Computed values

formula	space group	system	observed	theory	remark	result
tetragonal Hf5TiSn2	I4/mmm, #139	-	-	GAM	-	mean density of states in a window of roughly ±0.4 eV centred on EF 1.172 states/eV per atom
tetragonal Lu2PdAg	P4/mmm, #123	-	-	HSE06 hybrid DFT	-	wavenumber of the lowest-lying optical phonon at the Brillouin zone centre (negative if imaginary) 64.98 cm-1
hexagonal HfZrSnC	P-6m2, #187	-	-	optB88-vdW	-	mean density of states in a window of roughly ±0.2 eV centred on EF 0.397 states/eV per atom
tetragonal Cu2InGaSe4	I-4, #82	-	-	GW (G0W0@PBEsol)	-	theoretical band gap 1.89 eV
orthorhombic Mg4N2Se	Cmcm, #63	-	-	PET-OMat-S (machine-learned potential)	-	bulk elastic modulus 88 GPa
orthorhombic silver thiophosphate (Ag3PS4)	Pmn21, #31	-	band gap = 2.43 eV (powder, diffuse reflectance)	HSEsol	-	theoretical smallest direct gap 2.112 eV
NbIrLi	P-62m	-	-	GGA-PBEsol	-	V/N 14.5 Å^3/atom
tetragonal TiPtAl2	P4/mmm, #123	-	-	PET-OMat-S (machine-learned potential)	without LO-TO splitting	highest-frequency Γ mode without LO–TO splitting 305 cm-1
orthorhombic titanium diselenide (TiSe2)	Pbca, #61	-	TiSe2 (P-3m1): volume = 21.60 Å³/atom (diffraction)	r2SCAN meta-GGA	-	V/N 20.3 Å^3/atom
K2NaTa3O9	P-3m1	-	-	DD-r2SCANH	-	theoretical band gap 4.28 eV
trigonal GaAl3As2P2	P3m1, #156	-	-	MS-B86bl	-	V/N 22.1 Å^3/atom
tetragonal zinc indium selenide (ZnIn2Se4)	P-42m, #111	-	ZnIn2Se4 (I-4): volume = 26.60 Å³/atom (diffraction)	PET-OMAD-S (machine-learned potential)	-	V/N 26.6 Å^3/atom
KTaAs2	I-42d	-	-	r2SCAN meta-GGA	-	electron effective mass 0.75 m₀
3R-MoSe2	R3m	+1.5% uniaxial strain along [11-20], other dimensions held	MoSe2 (R3m): optical gap = 1.54 eV (nanostructure, 1 layer, photoluminescence)	B1WC	-	theoretical band gap 1.56 eV
monoclinic BeZnCd4Se6	Cm, #8	-	-	HSE06 hybrid DFT	without LO-TO splitting	highest-frequency Γ mode without LO–TO splitting 445 cm-1
hexagonal MgZnO2	P-6m2, #187	+2.4% uniaxial strain along [1-100]	-	r2SCAN meta-GGA	-	strain energy 1.916 meV/atom; uniaxial stress (tension positive) 2.499 GPa